Crystal & Space group & System & measured & Functional & Remark & Result \\
\hline
Sn2Pb3S2Se3 & R3m & - & - & GGA-PBEsol & without LO-TO splitting & ω_max(Γ) 219 cm⁻¹ \\
Sc4InBiN2 & P-6m2 & - & - & PET-MAD-S 1.6 (machine-learned potential) & - & minimum optical phonon frequency ω_min at the Γ point (imaginary modes negative) 55.57 cm⁻¹ \\
Y6Pt13Ga4 & Im-3m & Zn substituting for Pt (next to 6 Y), 1 in 26 & - & GGA-PBEsol & - & substitutional energy 2.28 eV \\
Al4Mo3Ti5N4 & P3m1 & - & - & r²SCAN & - & lattice constant a 2.970 Å; length of lattice vector c 27.18 Å \\
ThOI2 & R3m & two-dimensional crystal, 1 layer & - & rVV10 & - & formation energy -2.52 eV per atom \\
Zn5Pt5La2 & Pmmm & neutral vacant La site (next to 10 Pt and 8 Zn), 24-atom cell & - & AM05 & - & mean density of states in a window of roughly ±0.4 eV centred on E_F 0.422 states/eV per atom \\
Nb2S & C2/m & - & - & HSE & - & mean density of states in a window of roughly ±0.4 eV centred on E_F 0.440 states/eV per atom \\
L12 PtFe3 & Pm-3m & - & ordered moment 2.7 μB (for Fe) & rMS-RPBEl & - & mean density of states in a window of roughly ±0.4 eV centred on E_F 0.963 states/eV per atom; electron spin polarization in an energy window around E_F -56.64 %; largest local spin magnetic moment μ_spin 2.807 μB \\